Computed values

r²SCAN gives CoMnB$_4$ (No. 55) a crystal density of 5.30 g/cm3, a cohesive energy per atom of 5.57 eV atom⁻¹ and a DOS at E$_F$ of 0.222 per eV per atom.

HSE gives GaCuCl$_4$ (No. 112) a calculated smallest direct gap of 3.86 eV.

r²SCAN gives Ga$_4$Nb (No. 8) a volume of 17.1 Å3/atom.

r²SCAN gives TaTiSi (No. 129) a formation energy from the elements of -0.61 eV atom⁻¹.

GGA-PBE predicts that IrTaSb (No. 216) has a formation energy from the elements of -0.19 eV atom⁻¹.

DFT-LDA gives NbVCo4 (F-43m) a volume of 11.3 Å3/atom.

vdW-DF-cx gives ScBi$_2$O$_4$Br (No. 123) a crystal density of 7.80 g/cm3.

r²SCAN predicts that ZnBeZr (No. 186) has a crystal density of 5.98 g/cm3, a cohesive energy per atom of 3.92 eV atom⁻¹ and a DOS at E$_F$ of 0.24 per eV per atom.

r2SCAN+U predicts that VAgF$_6$ (No. 148) has a formation energy from the elements of -2.45 eV atom⁻¹.

r²SCAN gives Pr$_{10}$Si$_6$O$_{20}$CN$_6$ (No. 1) a formation energy from the elements of -2.96 eV atom⁻¹.

r2SCAN+U predicts that Ni2Mn3F10 (C2/m) has a volume of 12.2 Å3/atom.

r2SCAN+U gives Cr$_3$LiCs$_2$F$_{12}$ (No. 166) a crystal density of 4.05 g/cm3 and an energy above the lowest-energy combination of other phases of -15 meV atom⁻¹.

GGA-PBE gives USi2 (I41/amd) a formation energy from the elements of -0.34 eV atom⁻¹. In experiments on it, the formation enthalpy is -128.1 kJ/mol (tellurium reaction calorimetry).

r2SCAN+U predicts that FeLi$_2$O$_3$ (No. 9) has a volume of 8.4 Å3/atom.

GGA-PBE predicts that B2 BeCo (spin-paired calculation) has a volume of 8.7 Å3/atom. Experiment gives BeCo (Pm-3m) a volume of 8.85 Å³/atom (diffraction).

GGA-PBE predicts that LiSrO$_6$ (No. 200) has a volume of 11.7 Å3/atom.